With rigid-ion Morse (force field), we obtain for ordered Sn0.5Ge0.5O2 (space group P2_1/c) a mean atomic volume of 10.6 Å^3/atom. With r2SCAN meta-GGA, we obtain for PbTiNAs (space group P3m1) (remark: doubtful: it includes the strain energy of another functional's geometry) a formation energy per atom of -0.53 eV/atom. Calculations on cubic CaZrO3 (space group Pm-3m) with DFT (PBE) (remark: without LO-TO splitting) yield an ω_max(Γ) of 582 cm⁻¹. With r2SCAN meta-GGA, we obtain for Rb2CrSn3O9 (space group P6_3/mmc) a largest single-site spin moment (m_max) of 2.120 μ_B. With DFT (PBE), we obtain for La2Mn17C2 (space group C2/m) a largest single-site spin moment (m_max) of 2.730 μ_B. With SCAN, we obtain for ordered ZnSe0.5Te0.5 (space group P3m1) a hole effective mass (harmonic mean over directions) of 0.259 m0. Calculations on a two-dimensional (2D) nanosheet of molybdenum trisulfide with DFT-LDA yield an electron effective mass m* of 1.05 m0. Calculations on Hf4Nb (space group P-3m1) with DFT-LDA yield a density of states within about 0.2 eV of the Fermi energy of 0.916 states/eV per atom. With DFT (PBE), we obtain for LaYNb2O8 (space group C2) (+2.25% [001]/[010] shear strain) a computed band gap of 3.77 eV. Measurements on K2AuP (Cmcm) find a volume of 27.90 Å³/atom (diffraction). Calculations on K2AuP (space group Cmcm) with DFT (PBE) yield a mean atomic volume of 29.1 Å^3/atom. With DFT (PBE), we obtain for a two-dimensional (2D) nanosheet of ordered W0.5Mo0.5Te2 (uniaxially strained in-plane by +1.5%, normal to a shortest lattice vector, remaining dimensions unchanged) an E_vac − E_CBM of 3.68 eV. When unstrained Sn6SiO8 (P63mc) is measured, the volume is 18.77 Å³/atom (diffraction). With DFT (PBEsol), we obtain for Sn6SiO8 (space group P6_3mc) ((0001) plane strained biaxially by -1.6%) a mean atomic volume of 17.5 Å^3/atom. With DFT (PBEsol), we obtain for Ba2SrTi3O9 (space group Cm) ((001) plane strained biaxially by +2.25%) a d_max from Ba to its first coordination shell of 3.001 Å and an out-of-plane strain ε⊥ for the (001) orientation of -1.624 %. Calculations on MoAg (space group Cmmm) (-1% [001] uniaxial strain) with PET-OMAD-S (machine-learned potential) (remark: without LO-TO splitting) yield an ω_max(Γ) of 215 cm⁻¹. With DFT (PBEsol), we obtain for Au5Pd3Sn8 (space group P-3m1) ((0001) plane strained biaxially by -0.75%) a mean atomic volume of 21.1 Å^3/atom. With PBE+D3(BJ), we obtain for lead tetrafluoride (space group I4/mmm) a static dielectric constant ε0 of 10.0. With PET-OMat-S (machine-learned potential), we obtain for a sheet of HfTaSn2S8 (+0.75% biaxial strain in its plane) an E_strained − E_unstrained of 1.107 meV atom⁻¹ and an average in-plane stress σ2D (+ tensile, − compressive) of 0.595 N/m. Calculations on Al2NP (space group P-3m1) with rSCAN yield a density of states within about 0.2 eV of the Fermi energy of 0.277 states/eV per atom and an average Fermi velocity of 10.37 10⁵ m/s. With DFT (PBEsol), we obtain for Na5LiF6 (space group P-3m1) an electron effective mass m* of 0.61 m0. With r2SCAN meta-GGA, we obtain for HfNb7N8 (space group Cmmm) a unit-cell edge length a of 6.249 Å, a b-axis length of 17.83 Å, a cell length c of 3.119 Å, a ρ of 8.994 g/cc and a mean nearest-neighbour distance of 2.181 Å. Calculations on silicon carbide (space group Cm) with DFT (PBE) yield a density of states within about 0.2 eV of the Fermi energy of 0.110 states/eV per atom. Calculations on Sn2GeSe6 (space group P-31m) ((0001) plane strained biaxially by +2.4%) with r²SCAN+D3(BJ) yield a mean atomic volume of 25.9 Å^3/atom. Experiment gives CoAl (Pm-3m) a Young's modulus of 294 GPa (B2). Calculations on B2 cobalt aluminide with SevenNet-l3i5 (machine-learned potential) yield a modulus of rigidity (Hill average) of 86.69 GPa, a Young's modulus (Voigt–Reuss–Hill average) of 224.6 GPa, a C11 of 257.8 GPa, a C12 of 145.3 GPa and a C44 of 115.9 GPa. With PET-OMAD-S (machine-learned potential), we obtain for Ti2CdPb (space group Pmmm) a formation energy per atom of 0.00 eV/atom. With DFT (PBEsol), we obtain for Fe3PdN (space group Pm-3m) ((001) plane strained biaxially by +1.5%) a total magnetic moment per atom of 1.61 μB per atom. Calculations on ordered Sc0.5Al0.5N (space group R3m) ((10-10) plane strained biaxially by +1.5%) with GW (G0W0 from PBE) yield a computed band gap of 4.03 eV. Calculations on GeSiO4 (space group I-4) (-3% biaxial strain in the (001) plane, other dimensions held) with WC yield an E_strained − E_unstrained of 4.817 meV atom⁻¹ and a ⟨σ∥⟩ (tension positive) of -1.815 GPa. With DFT (PBE), we obtain for NbRu3O8 (space group Cmmm) ((100) plane strained biaxially by -1%) a d_max from O to its first coordination shell of 2.068 Å and an out-of-plane strain ε⊥ for the (100) orientation of 0.469 %. With r²SCAN+rVV10, we obtain for CdCl2-type nickel chloride ((0001) plane strained biaxially by -3%) (remark: doubtful) an electron effective mass m* of 1.59 m0. With r²SCAN+D4, we obtain for zinc-blende lithium chloride a total energy with respect to the NaCl-type structure of 16.23 meV atom⁻¹. With GFN1-xTB (tight binding), we obtain for ordered W0.5Mo0.5S2 (space group C2/m) (at a pressure of 1.5 GPa) an electron effective mass m* of 1.02 m0. Calculations on PbHgTe2 (space group R-3m) (at a pressure of 1 GPa) with r2SCAN meta-GGA yield a mean atomic volume of 30.8 Å^3/atom.